Calculated properties

Task: estimate the GW (G0W0 from LDA) result for K3Cl2Br (space group P-6m2) (on the lattice of Rb3Cl2Br).
Answer: calculated smallest valence-to-conduction band gap at the same k-point 6.699 eV

Task: estimate the HSE06@PBE result for ZnSiN2 (space group R3m) (+1.6% biaxial strain in the (0001) plane).
Answer: calculated smallest valence-to-conduction band gap at the same k-point 2.029 eV

Q: What does PBE give for Tl3I2Br (space group P-6m2)?
A: The calculated smallest valence-to-conduction band gap at the same k-point is 2.006 eV.

Q: What does HSE06 give for HfGeO4 (space group P-4m2) (on the lattice of HfTiO4)?
A: The calculated smallest valence-to-conduction band gap at the same k-point is 2.171 eV.

Q: What does r²SCAN give for PbZrO3 (space group Amm2)?
A: The calculated smallest valence-to-conduction band gap at the same k-point is 3.317 eV.

Task: estimate the r2SCAN+rVV10 result for WSTe (space group R3m).
Answer: calculated smallest valence-to-conduction band gap at the same k-point 1.630 eV

Task: estimate the GFN1-xTB (tight binding) result for a 2D form of MoSSe.
Answer: calculated smallest valence-to-conduction band gap at the same k-point 1.374 eV

Task: estimate the r²SCAN result for t-HfO2.
Answer: calculated smallest valence-to-conduction band gap at the same k-point 4.911 eV
Measurements on HfO2 (monoclinic, P21/c) find a smallest direct gap of 5.61 eV (powder, 300 K, diffuse reflectance).

Task: estimate the SCAN result for Cd2Ta2O7 (space group Fd-3m).
Answer: calculated smallest valence-to-conduction band gap at the same k-point 2.993 eV

Task: estimate the r²SCAN result for orthorhombic tridymite (SiO2) (space group C2221) (+2% uniaxial strain along [001], other dimensions held).
Answer: calculated smallest valence-to-conduction band gap at the same k-point 6.126 eV
Experimentally, unstrained SiO2 (P42/mnm) has an optical gap of 8.75 eV (single crystal, 290 K, optical absorption threshold).

Task: estimate the HSE06 result for 2H-WSSe (space group P6_3mc) (+1.8% shear strain between [0001] and [11-20]).
Answer: calculated smallest valence-to-conduction band gap at the same k-point 2.231 eV
In the lab, WSSe (alloy, P63/mmc) shows an optical gap of 1.77 eV (1 layer, micro-photoluminescence peak).

Q: What does PBEsol give for MgCd3S4 (space group R3m) (+2.4% uniaxial strain along [0001], other dimensions held)?
A: The calculated smallest valence-to-conduction band gap at the same k-point is 1.253 eV.

Q: What does HSE06@PBE give for Al4Te2SeS (space group P3m1) (+2% uniaxial strain along [1-100])?
A: The calculated smallest valence-to-conduction band gap at the same k-point is 1.980 eV.

Task: estimate the PBEsol0 result for WMoS3Se (space group P3m1) (+6.75% shear strain between [1-100] and [11-20]).
Answer: calculated smallest valence-to-conduction band gap at the same k-point 2.959 eV

Task: estimate the HSE06 result for tetragonal BaTiO3 (space group P4mm) (+2% biaxial strain in the (110) plane).
Answer: calculated smallest valence-to-conduction band gap at the same k-point 3.690 eV
Measurements on unstrained BaTiO3 (tetragonal, P4mm) find a smallest direct gap of 3.05 eV (single crystal, 298 K, from k^2 extrapolation, optical absorption edge).

Q: What does HSE06 give for zinc-blende SiC?
A: The calculated smallest valence-to-conduction band gap at the same k-point is 5.854 eV.
As measured, it has a smallest direct gap of 6.0 eV (cubic, 300 K).

Q: What does HSE06@PBE give for GeSiO4 (space group P2_1) (+1.5% shear strain between [001] and [010])?
A: The calculated smallest valence-to-conduction band gap at the same k-point is 5.907 eV.

Task: estimate the HSE06 result for Ge5SnN8 (space group R-3m).
Answer: calculated smallest valence-to-conduction band gap at the same k-point 2.639 eV

Task: estimate the MS2 result for a sheet of TlGaSSe.
Answer: calculated smallest valence-to-conduction band gap at the same k-point 0.729 eV

Q: What does HSE06 give for wurtzite MgTe (+1.5% biaxial strain in the (10-10) plane)?
A: The calculated smallest valence-to-conduction band gap at the same k-point is 3.122 eV.
As measured, unstrained MgTe (β, wurtzite, P63mc) has a band gap of 3.49 eV (direct).

Q: What does LDA give for ferroelectric orthorhombic ZrO2?
A: The calculated smallest valence-to-conduction band gap at the same k-point is 3.920 eV.
Experiment gives ZrO2 (monoclinic, P21/c) a smallest direct gap of 5.3 eV (electron energy loss spectroscopy).

Task: estimate the LDA result for LuBiAl2O6 (space group P4/mmm).
Answer: calculated smallest valence-to-conduction band gap at the same k-point 2.932 eV

Task: estimate the GW (G0W0 from PBEsol) result for WMoSe4 (space group Pmma) (+1% biaxial strain in the (001) plane).
Answer: calculated smallest valence-to-conduction band gap at the same k-point 1.409 eV
In the lab, unstrained WMoSe4 (alloy, P63/mmc) shows a smallest direct gap of 1.56 eV (optical absorption at room temperature).

Task: estimate the PBE0 result for HgZnS2 (space group P63mc).
Answer: calculated smallest valence-to-conduction band gap at the same k-point 1.831 eV

Q: What does r²SCAN give for KO3Br (space group R3m) (+1.5% shear strain between [0001] and [11-20])?
A: The calculated smallest valence-to-conduction band gap at the same k-point is 4.044 eV.

Task: estimate the HSE06@PBE result for MoSeTe (space group P-6m2).
Answer: calculated smallest valence-to-conduction band gap at the same k-point 1.160 eV

Task: estimate the HSE06@PBE result for InGaAl2N4 (space group Cm) (-1.2% uniaxial strain along [010]).
Answer: calculated smallest valence-to-conduction band gap at the same k-point 3.039 eV

Task: estimate the HSE06 result for GaScN2 (space group P3m1).
Answer: calculated smallest valence-to-conduction band gap at the same k-point 3.539 eV

Task: estimate the PBE result for Ge3N4 (space group I-43d).
Answer: calculated smallest valence-to-conduction band gap at the same k-point 1.957 eV

Task: estimate the PBEsol result for SnSi5C6 (space group P3m1).
Answer: calculated smallest valence-to-conduction band gap at the same k-point 2.381 eV

Task: estimate the PBE result for KMgSb (space group P4/nmm) (-3% biaxial strain in the (001) plane).
Answer: calculated smallest valence-to-conduction band gap at the same k-point 1.236 eV

Task: estimate the HSE06@PBE result for ilmenite-type MgSnO3 (space group R-3).
Answer: calculated smallest valence-to-conduction band gap at the same k-point 4.307 eV